Benchmark for SrCuF4 (I4/mcm)

Volume
- calculated, GGA-PBE: 14.82 Å³/atom
- calculated, r²SCAN: 14.14 Å³/atom
- calculated, r2SCAN+rVV10: 13.92 Å³/atom
- calculated, SevenNet-0 (machine-learned potential): 14.74 Å³/atom
- calculated, r2SCAN+U+rVV10: 13.91 Å³/atom
- calculated, GGA-PBEsol: 14.04 Å³/atom
- calculated, r2SCAN+U: 14.12 Å³/atom
- calculated, SevenNet-l3i5 (machine-learned potential): 14.7 Å³/atom
- calculated, HSE: 14.38 Å³/atom
- calculated, HSEsol: 13.81 Å³/atom
- experiment: 14.16 Å³/atom (diffraction)

Lattice constant a
- calculated, r²SCAN: 5.659 Å
- experiment: 5.643 Å (KBrF4 type)

Lattice constant c
- calculated, r²SCAN: 10.59 Å
- experiment: 10.672 Å (KBrF4 type)